Calculated properties

Calculations on Cu2ZnSnSe4 (copper zinc tin selenide) (space group I-42m) (+2.4% biaxial strain parallel to (001)) with DFT-r2SCAN yield a volume of 23.5 Å^3/atom. In the lab, unstrained Cu2ZnSnSe4 (I-42m) shows a volume of 22.93 Å³/atom (diffraction). Calculations on HfTiCSi (space group Pmn21) (+2.4% biaxial strain in the (001) plane) with SCAN yield a volume of 14.9 Å^3/atom. With WC, we obtain for HfZrO4 (space group Cmmm) (+3% uniaxial strain along [100]) a volume of 12.9 Å^3/atom. With PBE+U, we obtain for natisite-type lithium vanadyl silicate a volume of 10.4 Å^3/atom. Measurements on Li2VSiO5 (P4/nmm) find a volume of 9.98 Å³/atom (293 K, diffraction). Calculations on the niobium chromium oxide Nb3CrO8 (space group Immm) with DFT-PBE yield a volume of 11.5 Å^3/atom. With PBE+D2, we obtain for MgTi2O4 (space group Fd-3m) (-2.4% biaxial strain in the (001) plane) a volume of 10.6 Å^3/atom. With DFT-PBEsol, we obtain for SbSc3O6 (space group R3) a volume of 12.3 Å^3/atom. Calculations on the cobalt iron fluoride CoFeF4 (space group Cmmm) with DFT-PBE yield a volume of 12.3 Å^3/atom. Calculations on VS2 (vanadium(IV) sulfide) (space group Pnnm) with MACE-MPA-0 (machine-learned potential) yield a volume of 16.1 Å^3/atom. Calculations on willemite-II Si3N4 (space group I-43d) with DFT (LDA) yield a volume of 9.5 Å^3/atom. Experimentally, Si3N4 (P63/m) has a volume of 10.39 Å³/atom (150 K, diffraction). With DFT-PBE, we obtain for IrCo4Si10 (space group I4/mmm) a volume of 13.3 Å^3/atom. Calculations on clinoenstatite (magnesium metasilicate) (space group P21/c) (uniaxially strained by +1.2% along [100]) with PET-OMat-S (machine-learned potential) yield a volume of 10.8 Å^3/atom. Experiment gives unstrained MgSiO3 (P21/c) a volume of 10.45 Å³/atom (diffraction).